Computed values

compound  symmetry  system  functional  remark  result  lab value
CdCl2-type nickel chloride  -  -1% biaxial strain in the (0001) plane  vdW-DF-C09  -  hole effective mass (harmonic mean over directions) 1.178 m₀; largest atomic spin magnetic moment 1.417 μB; ΔE vs. the undeformed cell 1.591 meV atom⁻¹; mean in-plane stress (negative in compression) -1.298 GPa  unstrained NiCl2 (R-3m): ordered moment = 2.11 μB (for Ni)
Hf2ZrTiO8  P-4m2  at 1.5 GPa  DFT (PBE)  doubtful: the differences between the cells may be largely numerical noise or rounding  hole effective mass (harmonic mean over directions) 1.213 m₀  -
InGaCdO4 (indium gallium cadmium oxide)  R3m  -  DFT (PBE)  doubtful  hole effective mass (harmonic mean over directions) 0.857 m₀  -
Cu3VSe2S2  Cmm2  +2.4% biaxial strain in the (010) plane  GLLB-SC  -  hole effective mass (harmonic mean over directions) 0.673 m₀  -
AlBP2  P3m1  -2% biaxial strain in the (0001) plane  r2SCAN meta-GGA  -  hole effective mass (harmonic mean over directions) 0.431 m₀; ΔE vs. the undeformed cell 10.46 meV atom⁻¹; mean in-plane stress (negative in compression) -5.360 GPa  -
LuScInN3  Imm2  -  DFT (PBEsol)  doubtful  hole effective mass (harmonic mean over directions) 0.587 m₀  -
TaNbO5 (tantalum niobium oxide)  P2/m  +2.4% biaxial strain in the (001) plane, other dimensions held  r2SCAN meta-GGA  doubtful  hole effective mass (harmonic mean over directions) 5.022 m₀  -
ScAlO3 (scandium aluminate)  Imma  -  DFT (PBEsol)  -  hole effective mass (harmonic mean over directions) 1.266 m₀; E − E(I4/mcm) -112.5 meV atom⁻¹  -
TlCu2Br3 (thallium copper bromide)  Cmcm  on the lattice of CsCu2Br3  r2SCAN meta-GGA  doubtful  hole effective mass (harmonic mean over directions) 2.567 m₀  -
Sc4InGaN6 (scandium indium gallium nitride)  C2/m  -4.5% biaxial strain in the (001) plane  DFT-LDA  doubtful  hole effective mass (harmonic mean over directions) 0.393 m₀  -
InGa5N6 (indium gallium nitride)  Cm  +2% uniaxial strain along [100]  PBE+D3(BJ)  -  hole effective mass (harmonic mean over directions) 0.374 m₀  -
PbHg2Zn2S5  Imm2  on the lattice of CdHg2Zn2S5  revTPSS  -  hole effective mass (harmonic mean over directions) 4.826 m₀  -